DFT results

mBJ run on marcasite iron ditelluride, r2SCAN-optimized structure finished: calculated band-gap energy = 0.73 eV [experiment: band gap = 0.92 eV (marcasite, polycrystal, thermal gap, from data above 600 K)]
B3LYP run on monoclinic In₂Li₂GeS₆ in Cc, r2SCAN-optimized structure finished: calculated band-gap energy = 3.45 eV [experiment: band gap = 3.45 eV (powder)]